compound  space group  system  expt.  functional  remark  result
Zr2Ni  I4/mcm  -  -  DFT-r2SCAN  -  density of states within about 0.2 eV of the Fermi energy 0.936 states/eV per atom
alpha-AgGaO2  R-3m  (11-20) surface, 7.5 Å film  -  DFT-PBEsol  -  conduction band minimum below the vacuum level 4.52 eV
Fe3Ge2  P-6m2  (11-20) surface, 3.9 Å thick  -  DFT (LDA)  doubtful: it includes the strain energy of another functional's geometry  surface energy σ 1.83 J/m2
HfZr3P4I4  P3m1  -  -  PBE+D3(BJ)  -  average ε∞ 12.23; n_avg (long-wavelength limit, mean over directions) 3.497
antimony trisulfide  -  2D sheet  -  DFT-r2SCAN  -  conduction band minimum below the vacuum level 4.67 eV
HfZrTi2O8  I-4m2  (100) surface, 3.4 Å thick  -  DFT-PBE  -  surface energy σ 0.76 J/m2
Si3CGe2  Cm  neutral Ge-on-C antisite, 30-atom cell  -  DFT-PBE  -  average outward displacement of the defect's nearest neighbors 0.366 Å; maximum host-atom displacement 0.409 Å
ordered GaAs0.5Sb0.5  R3m  tellurium atom occupying an antimony lattice site (site 2 of 2), sublattice concentration 1/8  -  r²SCAN+SOC  doubtful: it includes the strain energy of another functional's geometry  energy of substitution 0.40 eV
rocksalt indium nitride  Fm-3m  neutral indium self-interstitial, 32 atoms/cell  -  DFT-PBEsol  doubtful  density of states within about 0.4 eV of the Fermi energy 0.162 states/eV per atom
MgSnP2  P3m1  carbon atom occupying a phosphorus lattice site (next to 1 Mg and 3 Sn), sublattice concentration 1/18  -  DFT-PBE  -  unit cell dimension a 4.120 Å; c 6.804 Å; average nearest-neighbor distance at the 4-coordinate dopant site 2.270 Å; lattice volume change on a per-atom basis -2.728 %
HfZrNbN3  Fmm2  -  -  DFT-PBEsol  -  density of states within about 0.4 eV of the Fermi energy 0.380 states/eV per atom
gold dioxide  I4_1/amd  (001) surface, 4.7 Å thick  -  DFT-PBEsol  -  density of states within about 0.2 eV of the Fermi energy 1.732 states/eV per atom
Ta3NbC4  P-6m2  O substituting for C (next to 5 Ta), 1 in 16  -  DFT-PBE  doubtful  energy of substitution -1.60 eV
GaAl2P2As  Imm2  neutral aluminum-on-gallium antisite defect, 30 atoms/cell  -  DFT-PBEsol  -  average outward displacement of the defect's nearest neighbors 0.004 Å; maximum host-atom displacement 0.007 Å
K2TaNbO6  P4/mmm  nitrogen atom occupying an oxygen lattice site (next to 2 Ta), sublattice concentration 1/18  -  DFT-PBEsol  -  net spin magnetisation per cell 1 μ_B; maximum site-projected spin moment 0.418 μ_B
In5GaSe6  Cm  sheet, 2 layers  -  PBE+D3(BJ)  -  average nearest-neighbor distance 2.598 Å; thickness d from the bottommost to the topmost atom 13.55 Å; average layer-to-layer distance 8.264 Å
rutile titanium dioxide  -  (110) surface, 16.2 Å thick  ionisation energy = 8.2 eV ((110) face)  rSCAN  -  ionization energy 7.68 eV
CrFe2  -  thin film exposing the (10-10) face, ~10 Å slab cut parallel to {211} of the cubic parent structure, with Ru occupying the outermost Fe sites  -  DFT-PBEsol  doubtful  average nearest-neighbor distance 2.387 Å; thickness d from the bottommost to the topmost atom 9.338 Å; substituent–host nearest-neighbor distance in the film 2.395 Å
1T-hafnium diselenide  P-3m1  2D sheet, 3-layer  -  DFT (LDA)  -  conduction band minimum below the vacuum level 5.28 eV
β-LiPb  Pm-3m  -  volume = 21.84 Å³/atom (diffraction)  MACE-MPA-0 (machine-learned potential)  -  atomic volume 22.9 Å3/atom
In3NP2  P3m1  (11-20) surface, 5.9 Å thick  -  DFT-r2SCAN  -  ionization energy 5.20 eV
B4 zinc oxide  -  (10-10) surface, 14.2 Å thick  electron affinity = 4.6 eV (single crystal, (10-10) face, sputtered and annealed, extrapolated to time zero after annealing, ARUPS)  DFT-PBEsol  -  conduction band minimum below the vacuum level 4.74 eV
InGaPSb  P3m1  (11-20) surface, 4.2 Å thick  -  DFT-PBE  -  conduction band minimum below the vacuum level 3.67 eV
ordered Mg0.5Cd0.5S  P4/mmm  -  -  DFT-r2SCAN  doubtful: it includes the strain energy of another functional's geometry  E_form -1.16 eV/atom
Sn2Ge2Se3S5  -  2D sheet  -  DFT-PBEsol  -  directionally averaged hole effective mass (harmonic mean) 0.353 m₀; enthalpy of mixing from the two-dimensional end members SnGeSe4 and SnGeS4 of the same structure type -0.875 meV per atom
NbWO4  Cmmm  (010) surface, 7.1 Å thick  -  DFT-PBE  -  surface energy σ 0.97 J/m2
ScIn3Si4O14  C2  -  -  DFT-PBEsol  -  electron effective mass 0.41 m₀
AgCuS2  P2_1/c  (010) surface, 7.0 Å thick  -  DFT-PBE  -  conduction band minimum below the vacuum level 5.25 eV
MnZn  Pm-3m  (110) surface, 4.2 Å thick  -  DFT-PBEsol  -  E_vac − EF 4.52 eV
ZrMoIr2Si2  Pmc2_1  -  -  DFT-PBEsol  -  bulk elastic modulus 250 GPa
bcc iron  -  -  volume = 11.78 Å³/atom (298 K, diffraction)  SevenNet-l3i5 (machine-learned potential)  -  atomic volume 11.5 Å3/atom
TlSrI3  Cmcm  -  -  HSE06@PBE  -  calculated E_gap 4.11 eV